DFT results

Ga6N5P (P3m1, No. 156) by PET-OMat-S (machine-learned potential) => G_Hill 81.92 GPa, Young's modulus (Voigt–Reuss–Hill average) 204.4 GPa, second-order elastic constant C11 240.9 GPa, second-order elastic constant C12 81.34 GPa, second-order elastic constant C13 69.19 GPa, second-order elastic constant C33 297.3 GPa
Hf (Fm-3m) by PET-OMat-S (machine-learned potential) => G_Hill 39.27 GPa, Young's modulus (Voigt–Reuss–Hill average) 102.7 GPa, second-order elastic constant C11 115.9 GPa, second-order elastic constant C12 75.04 GPa, second-order elastic constant C44 60.73 GPa, Voigt-Reuss-Hill Poisson ratio ν_VRH 0.307; vs observed: Hf (P63/mmc): shear modulus 55.8 GPa (single crystal, Hill average of measured single-crystal constants); Hf (hcp, P63/mmc): Poisson's ratio 0.26 (298 K); Hf (hexagonal, P63/mmc): Young's modulus 138 GPa (298 K)
ordered CdSe0.5Te0.5 (P3m1, No. 156) by r2SCAN+rVV10 => G_Hill 13.37 GPa, Young's modulus (Voigt–Reuss–Hill average) 36.65 GPa, second-order elastic constant C11 65.97 GPa, second-order elastic constant C12 40.26 GPa, second-order elastic constant C13 33.87 GPa
Y6AlGaN8 (C2/m, No. 12) by SevenNet-l3i5 (machine-learned potential) => G_Hill 73.71 GPa, Young's modulus (Voigt–Reuss–Hill average) 193.7 GPa, Voigt-Reuss-Hill Poisson ratio ν_VRH 0.314, longitudinal sound speed in the polycrystalline material 6.882 km/s, S-wave velocity of the polycrystalline material 3.583 km/s, θ_D from elastic constants 502.4 K
rutile SnO2 by RPBE => G_Hill 83.60 GPa, Young's modulus (Voigt–Reuss–Hill average) 213.8 GPa, second-order elastic constant C11 199.3 GPa, second-order elastic constant C12 126.4 GPa, second-order elastic constant C13 119.0 GPa; vs observed: shear modulus 101.8 GPa (cassiterite (rutile structure), 298 K, isotropic average), Young's modulus 263 GPa (298 K), C11 262 GPa (single crystal, ultrasonic pulse superposition), C12 177.2 GPa (single crystal), C13 155.5 GPa (cassiterite (rutile structure), 298 K)
ordered ZnS0.5Se0.5 (Cm, No. 8) by Stillinger-Weber (force field) => G_Hill 33.17 GPa, Young's modulus (Voigt–Reuss–Hill average) 87.60 GPa
LiGaTe2 (R-3m, No. 166) by PET-OMAD-S (machine-learned potential) => G_Hill 19.50 GPa, Young's modulus (Voigt–Reuss–Hill average) 49.84 GPa, second-order elastic constant C11 68.79 GPa, second-order elastic constant C12 31.07 GPa, second-order elastic constant C13 20.81 GPa, second-order elastic constant C33 57.45 GPa
Al3PAs2 (P3m1) by GFN1-xTB (tight binding) => G_Hill 31.05 GPa, Young's modulus (Voigt–Reuss–Hill average) 80.89 GPa, second-order elastic constant C11 117.8 GPa, second-order elastic constant C12 47.86 GPa, second-order elastic constant C13 39.34 GPa, second-order elastic constant C33 125.9 GPa